Calculated properties

Bi3SbTe6, two-dimensional crystal by PBEsol → cell length a 4.314 Å, unit-cell parameter b 7.493 Å, mean nearest-neighbor separation 3.043 Å, vertical distance between the top and bottom atoms 7.489 Å
PtCo3Ge2Si2 (Pm), P = 12 GPa by r²SCAN → cell length a 5.227 Å, unit-cell parameter b 3.185 Å, unit-cell parameter c 5.920 Å, density ρ 9.657 g/cc, mean nearest-neighbor separation 2.282 Å, shortest Pt–neighbor distance in the first coordination shell 2.395 Å
gold lead oxide AuPbO2 (P63/mmc), -0.8% strain applied along the [0001] axis by PBE → cell length a 3.774 Å, unit-cell parameter c 12.34 Å, density ρ 9.518 g/cc, mean nearest-neighbor separation 2.104 Å, shortest O–neighbor distance in the first coordination shell 1.992 Å, longest center-to-vertex distance in the O coordination polyhedron 1.992 Å
zirconium tin selenide ZrSnSe4 (P-4m2) by PBE → cell length a 4.638 Å, unit-cell parameter c 7.208 Å, density ρ 5.632 g/cc, mean nearest-neighbor separation 2.686 Å, shortest Sn–neighbor distance in the first coordination shell 2.736 Å, longest center-to-vertex distance in the Sn coordination polyhedron 2.736 Å
copper indium aluminum selenide Cu2InAlSe4 (P-3m1), +2.25% strain applied along the [11-20] axis by PBE → cell length a 3.950 Å, unit-cell parameter c 14.72 Å, density ρ 4.808 g/cc, mean nearest-neighbor separation 2.373 Å, shortest Al–neighbor distance in the first coordination shell 2.607 Å, longest center-to-vertex distance in the Al coordination polyhedron 2.661 Å
InSbTe3 (Cm), P = 0.5 GPa by PBEsol → cell length a 13.46 Å, unit-cell parameter b 4.270 Å, unit-cell parameter c 6.536 Å, density ρ 5.828 g/cc, mean nearest-neighbor separation 2.801 Å
ordered Ga0.5Al0.5P (P3m1), +2.4% equibiaxial strain in (11-20) by PBE → cell length a 3.942 Å, unit-cell parameter c 6.543 Å, density ρ 3.047 g/cc, mean nearest-neighbor separation 2.397 Å, shortest Al–neighbor distance in the first coordination shell 2.394 Å, longest center-to-vertex distance in the Al coordination polyhedron 2.437 Å
yttrium indium nitride YIn4N5 (I4/m), -1.5% equibiaxial strain in (001) by r²SCAN → cell length a 7.293 Å, unit-cell parameter c 4.842 Å, density ρ 7.972 g/cc, mean nearest-neighbor separation 2.258 Å, shortest In–neighbor distance in the first coordination shell 2.239 Å, longest center-to-vertex distance in the In coordination polyhedron 2.422 Å
orthorhombic PVO4 (Cmcm) by PBE (remark: not the ground state) → cell length a 5.260 Å, unit-cell parameter b 7.893 Å, unit-cell parameter c 6.424 Å, density ρ 3.634 g/cc, mean nearest-neighbor separation 1.615 Å, shortest V–neighbor distance in the first coordination shell 1.931 Å [lab value: a = 5.232, b = 7.774, c = 6.285 Å (X-ray diffraction, on the paper's own axes)]
ordered Ge0.75Si0.25O2 (Cmmm), +3% equibiaxial strain in (001) by PBEsol → cell length a 6.347 Å, unit-cell parameter b 6.371 Å, unit-cell parameter c 5.586 Å, density ρ 5.498 g/cc, mean nearest-neighbor separation 1.834 Å, shortest Ge–neighbor distance in the first coordination shell 1.867 Å
Al6P5As (P-4m2), P = 2 GPa by PBEsol → cell length a 3.865 Å, unit-cell parameter c 16.38 Å, density ρ 2.658 g/cc, mean nearest-neighbor separation 2.361 Å, shortest P–neighbor distance in the first coordination shell 2.356 Å, longest center-to-vertex distance in the P coordination polyhedron 2.357 Å
lanthanum iron aluminum oxide La3FeAl2O9 (P4/mmm), -1.5% strain applied along the [001] axis by PBE → cell length a 3.831 Å, unit-cell parameter c 11.35 Å, density ρ 6.683 g/cc, mean nearest-neighbor separation 2.055 Å, shortest O–neighbor distance in the first coordination shell 1.867 Å, longest center-to-vertex distance in the O coordination polyhedron 1.934 Å